Calculations on tetragonal Hf1 O1 Se1 [P4/nmm, tetragonal] ((110) plane strained biaxially by -2.25%, remaining dimensions unchanged) with GLLB-SC yield a calculated E_gap of 1.36 eV.
With PBEsol, we obtain for rhombohedral Cd1 Pb3 Te4 [R-3m, rhombohedral] a heat of formation of -0.34 eV atom⁻¹.
Calculations on tetragonal Ag2 Cd1 Se4 Si1 [I-42m, tetragonal] with HSE06 yield a calculated lowest direct bandgap of 1.469 eV and an orientationally averaged effective hole mass (harmonic average) of 0.739 mₑ.
Calculations on orthorhombic Al6 Co5 Ni1 [Cmmm, orthorhombic] with r²SCAN yield a heat of formation of -0.57 eV atom⁻¹.
Calculations on rhombohedral Ag2 Au1 Pt1 [R-3m, rhombohedral] (uniaxial strain ε = +1.2% along [0001]) with PET-MAD-S 1.6 (machine-learned potential) yield a strain energy of 1.028 meV per atom and a uniaxial stress (tension positive) of 1.671 GPa.
Calculations on monoclinic Ge2 K2 Pb1 Te4 [C2/m, monoclinic] with PBEsol yield a volume per atom of 32.2 A^3/atom.
With HSE06+D3, we obtain for C4F6 [R-3m] a calculated lowest direct bandgap of 7.714 eV.
Calculations on tetragonal Cu1 O8 Zn7 [P4/mmm, tetragonal] with SevenNet-l3i5 (machine-learned potential) yield a volume per atom of 10.1 A^3/atom.
Calculations on cubic Al1 Nb15 [Pm-3m, cubic] with PBEsol yield a volume per atom of 17.4 A^3/atom.
Calculations on rhombohedral O6 P1 Sb1 Sc2 [R3m, rhombohedral] with LAK yield a calculated lowest direct bandgap of 3.751 eV.
Calculations on a nanosheet of Br2 Co1 Cr1 S2 (uniaxial strain εxx = -2%, x ∥ shortest lattice vector) with HSE06 yield a largest on-site spin moment of 2.782 Bohr magnetons.
As measured, unstrained O5 Ta2 (Amm2) has a band gap of 4.0 eV (powder, diffuse reflectance). With PBEsol, we obtain for orthorhombic O5 Ta2 [Cmmm, orthorhombic] (under +1.8% shear between [001] and [100]) a calculated lowest direct bandgap of 2.740 eV.
Calculations on α-Pt2Si with AM05 yield a calculated E_gap of 0.00 eV.
Calculations on Ti3MoAl2 [P-3m1] (+1.5% uniaxial strain along [0001]) with MS-B86bl yield a volume per atom of 16.2 A^3/atom.
Calculations on wurtzite MgTe [P63mc] with MACE-MPA-0 (machine-learned potential) (remark: without LO-TO splitting) yield an ω_max(Γ) of 241 cm^-1.
Calculations on Mn3FePb2F12 [C2] with PBEsol yield a volume per atom of 15.2 A^3/atom.
Calculations on Hf8Ir4As3P [Cm] with PET-OMat-S (machine-learned potential) (remark: without LO-TO splitting) yield an ω_max(Γ) of 296 cm^-1.
With MACE-MPA-0 (machine-learned potential), we obtain for rhombohedral Lu2 Se1 Si1 [R-3m, rhombohedral] a GH of 42.89 GPa, a Hill-averaged Young's modulus of 107.5 GPa, a C11 of 112.8 GPa, a C12 of 38.69 GPa, a C13 of 55.06 GPa and a C33 of 136.0 GPa.
With SevenNet-0+D3(BJ) (machine-learned potential), we obtain for tetragonal Be1 Cd1 O4 Sn1 [I-4, tetragonal] a volume per atom of 13.6 A^3/atom.
Calculations on hexagonal B3 Os2 [P63/mmc, hexagonal] with HSE06 yield a C44 of 241.7 GPa, a Poisson's ratio (Hill) of 0.241, a longitudinal wave velocity of the polycrystalline aggregate of 6.842 km s⁻¹, a transverse sound velocity vt of the polycrystalline aggregate of 3.996 km s⁻¹ and a ΘD (elastic) of 624.5 K.
With EAM (force field), we obtain for tetragonal Cu5 Ni1 Pt4 [P4/mmm, tetragonal] (-1% (001) biaxial strain) (remark: doubtful: it relaxed to a cell whose proportions differ from the given one's by over 8%) a strain energy of 1.121 meV per atom and an avg. in-plane stress (+ = tension) of -1.478 GPa.
Calculations on tetragonal Co1 Fe5 Rh2 [P42/mmc, tetragonal] with PBEsol yield a magnetic moment per atom of 2.22 μB/atom.
With HSE06+D3(BJ), we obtain for orthorhombic Mo1 Nb2 S8 W1 [Pmm2, orthorhombic] a calculated E_gap of 0.00 eV.
Calculations on trigonal As4 Ga3 In3 P2 [P3m1, trigonal] ((11-20) plane strained biaxially by +2.4%, remaining dimensions unchanged) with PBEsol+D3(BJ) yield a calculated E_gap of 0.00 eV.
With HSE06, we obtain for cubic Cs2 F6 Li1 Rh1 [Fm-3m, cubic] (in the Rb2LiRhF6 lattice) a ⟨dNN⟩ of 2.193 angstrom and a Cs-site bond length averaged over the 12 nearest neighbours of 2.929 angstrom.
Calculations on hexagonal Co1 Pd6 Ta1 [P-6m2, hexagonal] (in the TaNbPd6 lattice) with HSE06 yield a magnetic moment per atom of 0.31 μB/atom.
Calculations on triclinic Co1 Fe10 Pt1 [P-1, triclinic] with MS-B86bl yield a magnetic moment per atom of 2.41 μB/atom.
With r²SCAN+D3(BJ), we obtain for trigonal Nb1 S1 Se5 Sn2 [P3m1, trigonal] a density of states within about 0.2 eV of the Fermi energy of 0.278 states/eV per atom.
Calculations on cubic Nb3 W5 [Im-3m, cubic] with r²SCAN+SOC yield a density of states within about 0.2 eV of the Fermi energy of 0.451 states/eV per atom.
With SOGGA, we obtain for cubic As1 Fe3 [Pm-3n, cubic] a heat of formation of -0.12 eV atom⁻¹.
With r²SCAN, we obtain for tetragonal Cr4 Hf1 Zn3 [P4/mmm, tetragonal] (remark: not the ground state) an incompressibility of 99 GPa.
Calculations on tetragonal Cu2 Ge1 P2 [I-42d, tetragonal] with r²SCAN yield a volume per atom of 16.3 A^3/atom.